Compound & Space group & Method & Mean atomic volume [Å³ per atom] & experimental value \\
\hline
Ni$_{6}$Zn$_{2}$Li$_{8}$O$_{15}$ & I4/mmm & DFT-r2SCAN & 8.3 & - \\
TiSnSi & P21/m & DFT-r2SCAN & 19.2 & - \\
Ag2RhF6 & P42/mnm & DFT-r2SCAN & 14.8 & - \\
CuLiTe & P6$_{3}$mc & r2SCAN+rVV10 & 18.6 & - \\
PtIrBr7 & C2221 & r2SCAN+rVV10 & 26.2 & - \\
SnHgK$_{2}$ & Cmcm & r2SCAN+rVV10 & 36.5 & - \\
La2FeRh4B4 & Fmmm & DFT-PBEsol & 13.4 & - \\
monoclinic Pb$_{3}$P$_{2}$O$_{8}$ & - & r2SCANh & 14.3 & volume 13.91 Å³/atom (298 K, diffraction) \\
Na$_{2}$Rb$_{3}$SiP$_{3}$ & Ibam & LAK & 27.3 & - \\
NaZr2TiSe6 & P-31m & DFT-r2SCAN & 26.9 & - \\
Co$_{3}$NiS$_{4}$ & Cm & r2SCAN+rVV10 & 14.2 & - \\
Nb$_{5}$N$_{4}$ & Pmn2$_{1}$ & DFT-r2SCAN & 11.6 & - \\
Cu$_{2}$OF$_{2}$ & Fddd & r2SCAN+U+rVV10 & 14.0 & - \\
Fe24AsSe3S20 & Cmm2 & DFT-r2SCAN & 19.9 & - \\
TiPd$_{2}$O$_{4}$ & P2/m & HSEsol & 11.1 & - \\
Rh$_{2}$OS$_{2}$ & R3m & r2SCAN+rVV10 & 15.8 & - \\